Computed values

Calculations on BaK3Se2I (space group No. 123) with PBEsol (remark: doubtful: differences from other cells or methods may come from unequal k-meshes, smearings or other settings) yield a mean electronic relative permittivity of 3.972. Calculations on Pb4CGe3 (space group No. 38) with PBE yield a theoretical band gap of 0.00 eV. Calculations on Zn6VNb (space group No. 123) with SevenNet-0 (machine-learned potential) yield a lowest optical phonon at the zone centre (negative if imaginary) of 93.19 cm⁻¹. With PBE+U, we obtain for In2Ni2O5 (space group No. 36) a volume of 13.2 Å³/atom. Calculations on TaAl (space group P4/mmm) (on the lattice of VAl) with PBE yield a mean distance to the nearest neighbour of 2.668 Å and a mean distance from the Ta site to its 12 nearest neighbours of 2.726 Å. With PBEsol, we obtain for defect chalcopyrite Ga2CdTe4 a density of 5.763 g/cm³, a mean distance to the nearest neighbour of 2.659 Å, a lattice constant a of 6.103 Å, a lattice constant c of 11.79 Å and a mean distance from the Te site to its 3 nearest neighbours of 2.696 Å. Experimentally, it has a density of 5.77 g/cm³ (defect chalcopyrite) and a = 6.093, c = 11.81 Å (thiogallate). With LDA, we obtain for Al2In2SbAs3 (space group No. 6) a mean distance from the Sb site to its 4 nearest neighbours of 2.661 Å. Calculations on a sheet of InS with r2SCAN+D4 yield a theoretical smallest direct gap of 2.377 eV. Calculations on a sheet of InBiSe3 (+3% in-plane biaxial strain) with HSE06 yield a theoretical smallest direct gap of 1.918 eV. With PBE, we obtain for a sheet of PdTa2S3Se3 (+1.2% uniaxial strain in its plane, at right angles to a shortest lattice vector) a lattice constant a of 3.327 Å, a lattice constant b of 18.91 Å, a mean distance to the nearest neighbour of 2.466 Å, a height between the outermost atoms of 3.747 Å, a shortest distance from Se to its first shell of neighbours of 2.482 Å and a longest distance from Se to its first shell of neighbours of 3.330 Å. With MACE-MPA-0 (machine-learned potential), we obtain for Ca2NiWO6 (space group I4/m) a volume of 12.1 Å³/atom. Experimentally, Ca2NiWO6 (P21/c) has a volume of 11.50 Å³/atom (diffraction). With PBE, we obtain for Ba3TaTi2O9 (space group P4/mmm) (at 9 GPa) a theoretical band gap of 0.00 eV. With GLLB-SC, we obtain for MoW3Se8 (space group No. 25) ((010) plane strained biaxially by +1.5%) a theoretical band gap of 1.24 eV. With PBE, we obtain for VNbO4 (space group Cmmm) a net magnetic moment of 0.30 μB/atom. With PET-MAD-S 1.6+D3(BJ) (machine-learned potential), we obtain for a sheet of SnSSe (+2.4% in-plane biaxial strain) an energy relative to the unstrained cell of 12.81 meV/atom and a mean in-plane stress, positive in tension of 2.014 N/m. With HSE06@PBE, we obtain for Zn3CdS4 (space group No. 156) (under +6.75% shear between [0001] and [11-20]) a theoretical smallest direct gap of 2.453 eV. As measured, Cd0.25Zn0.75S (alloy, P63mc) has a band gap of 3.2 eV (film, optical absorption).